Calculated properties

Formula  Space group  experiment  Method  Formation energy [eV per atom]
YNiAl  P-62m  -  BLYP  -0.7
Zn2Mo3O8  No. 186  -  revPBE  -1.6
L12 YPd3  No. 221  formation enthalpy = -316 kJ/mol (give or take 0.067, by direct synthesis calorimetry)  PBEsol  -0.9
Ce3Pd3Bi4  I-43d  -  r²SCAN+D3  -0.9
LBO (LiB3O5)  -  formation enthalpy = -2335.9 kJ/mol, or -2.69 eV/atom (orthorhombic, 298 K)  r²SCAN+D3  -2.6
Bi2MnTe4  No. 166  -  r2SCAN  -0.3
Ag2PdO2  No. 71  -  r²SCAN+rVV10  -0.3
zircon-type YAsO4  No. 141  -  revPBE+D3  -2.4
half-Heusler LuPtBi  No. 216  -  LDA  -1.0
Ba3Sr2Ti5O15  No. 12  -  optB88-vdW  -3.4
alpha-Ce3Al  -  formation enthalpy = -108 kJ/mol (powder, 300 K, direct isoperibol calorimetry)  PBE+D3  -0.1
NbRh3  Pm-3m  -  revTPSS  -0.5
NaYTe4O10  No. 133  -  PBE+D3  -1.6
GdScS3  No. 62  -  BLYP  -2.1
K2CuNbS4  No. 70  -  optB88-vdW  -1.2
K2S  No. 225  formation enthalpy = -91 kcal/mol (298 K)  r²SCAN-L  -1.2
TbPO4  No. 141  formation enthalpy = -1969 kJ/mol (powder, 298.15 K, oxide-melt solution calorimetry)  HSE06  -3.2
YB6  No. 221  -  B3LYP  -0.5
rocksalt LaS  -  formation enthalpy = -456 kJ/mol (298 K)  r²SCAN+D4  -2.5
CrB  No. 63  formation enthalpy = -75.3 kJ/mol (298.15 K)  AM05  -0.6
IrSn2  No. 225  -  PBEsol  -0.3
vulcanite CuTe  Pmmn  formation enthalpy = -23.6 kJ/mol (powder, 298 K, emf)  OFR2  -0.1
TbVO4  No. 141  -  PBE0  -3.2
SnGeS3  P21/c  -  r²SCAN+D3  -0.5